Simulation summary

Formula & Space group & Case & observed & Theory & Remark & Result \\
\hline
Al3 Ba2 Si1 & P-6m2 & - & - & GGA-PBEsol & - & lowest optical phonon at the zone centre (negative if imaginary) 70.93 cm⁻¹; resistivity from phonons at 300 K (in the basal plane) 69.90 μΩ cm; electron-phonon coupling constant λ 0.777; electrons' mean free path at 300 K 2.457 nm \\
Ni2 O4 Sn1 & Fd-3m & - & - & PBEsol+DMFT & not the ground state & largest lasting moment of a d shell in the paramagnet 1.868 μB; largest instantaneous moment of a d shell 1.904 μB \\
ordered Ge$_{0.9}$Si$_{0.1}$ & I-4 & - & - & MACE-MPA-0 (machine-learned potential) & - & bulk modulus 75 GPa \\
C3Ge3Si2 & Pmm2 & - & - & HSE & - & density of states within about 0.2 eV of the Fermi level 0.094 states/eV per atom \\
Fr2MoAgI6 & Fm-3m & - & - & HSE & - & density 5.704 g/cm³; mean distance to the nearest neighbour 3.120 Å; lattice constant a 11.80 Å; mean distance from the I site to its 2 nearest neighbours 2.950 Å \\
Ba1 Cu3 O5 Sr1 & Amm2 & - & - & HSE & - & computed band gap 0.0 eV \\
As1 S2 Sc3 Se4 & Cm & +2.25% uniaxial strain along [010] & - & LDA & - & volume 22 Å³/atom \\
ZrVBi & I4/mmm & - & - & HSE12s & - & computed band gap 0.0 eV \\
Ca1 Cu4 P2 & R-3m & +1% biaxial strain in the (0001) plane & - & r²SCAN & - & volume 15 Å³/atom \\
GaAl4As2Bi3 & I-4m2 & - & - & TM & doubtful: the gap is so narrow that the bands may be inverted & mean electron effective mass 0.03 m_e \\
S1 Sc2 & P4/nmm & +1.5% biaxial strain in the (100) plane, other dimensions held & - & GGA-PBEsol & - & lowest optical phonon at the zone centre (negative if imaginary) 91.64 cm⁻¹ \\
calcium peroxide & C2/c & - & - & GGA-PBEsol & - & static dielectric constant 10 \\
Ag1 Al1 Ge1 S4 & I-4 & - & - & LDA & - & formation energy -0.7 eV/atom \\
Al2InGa2As5 & Cm & -2.4% biaxial strain in the (010) plane & - & GGA-PBEsol & - & computed band gap 0.7 eV \\
SrPd7 & Fm-3m & on the lattice of CaPd7 & - & LDA & - & density of states within about 0.2 eV of the Fermi level 1.299 states/eV per atom \\
RhGa2 & I4/mcm & - & - & GGA-PBEsol & - & elastic constant C44 61.11 GPa; Poisson's ratio (Hill average) 0.337 \\
Ga1 Ge1 P1 & P3m1 & - & - & HSE & - & computed band gap 1.4 eV \\
Heusler LiAg2In & Fm-3m & - & - & HSE & - & computed band gap 0.0 eV \\
Si2CGe & P-4m2 & -1.5% uniaxial strain along [100] & - & r²SCAN & - & density of states within about 0.2 eV of the Fermi level 0.060 states/eV per atom; energy relative to the unstrained cell 2.405 meV/atom; uniaxial stress, positive in tension -3.159 GPa \\
Cu2 Ni3 Y1 & P6/mmm & +1.5% biaxial strain in the (0001) plane, other dimensions held & - & r²SCAN & - & density of states within about 0.2 eV of the Fermi level 0.678 states/eV per atom; energy relative to the unstrained cell 6.319 meV/atom; mean in-plane stress, positive in tension 4.729 GPa \\
Mo1 O6 Rb1 S1 & P312 & - & - & PBEsol+DMFT & - & computed band gap 0.4 eV \\
B2 Co1 Mn2 & Cmmm & - & - & PBEsol+DMFT & - & largest lasting moment of a d shell in the paramagnet 1.732 μB; largest instantaneous moment of a d shell 2.516 μB \\
Cd1 Pt5 & P4/mmm & - & - & HSE & - & formation energy -0.1 eV/atom \\
scandium niobate & C2/c & - & ScNbO4 (monoclinic wolframite-type, P2/c): band gap = 4.8 eV (powder, UV-vis diffuse reflectance) & vdW-DF-cx & - & computed band gap 3.3 eV \\
Ni1 Pt1 Se4 & C2/m & - & - & rVV10 & - & density of states within about 0.2 eV of the Fermi level 0.430 states/eV per atom; shear modulus (Hill average) 27.64 GPa; Young's modulus (Hill average) 71.75 GPa; Poisson's ratio (Hill average) 0.298 \\
ScMnCuPt & F-43m & - & - & HISS & - & elastic constant C44 69.40 GPa; largest spin moment on one atom 4.550 μB; Poisson's ratio (Hill average) 0.333 \\
A15 Ta$_{3}$Au & - & +1% biaxial strain in the (001) plane & unstrained Ta3Au (A15, Pm-3n): band gap = 0 eV (a metal, no gap) & HSE12 & - & computed band gap 0.0 eV \\
Ir2Au & I4/mmm & - & - & PET-OMAD-S (machine-learned potential) & - & volume 15 Å³/atom \\
F6 Li2 Mo1 Na1 & R-3 & - & - & HSE & - & largest spin moment on one atom 2.008 μB \\
nickel(II) telluride & R-3m & +1% uniaxial strain along [1-100] & - & rVV10 & - & lowest optical phonon at the zone centre (negative if imaginary) 73.09 cm⁻¹ \\
Ca2SnGeS4 & P2/m & - & - & r²SCAN & - & lowest optical phonon at the zone centre (negative if imaginary) -83.29 cm⁻¹ \\
Cu2GeS3 & Imm2 & +2.4% uniaxial strain along [001], other dimensions held & - & HSE & - & energy relative to the unstrained cell 3.341 meV/atom; uniaxial stress, positive in tension 2.348 GPa \\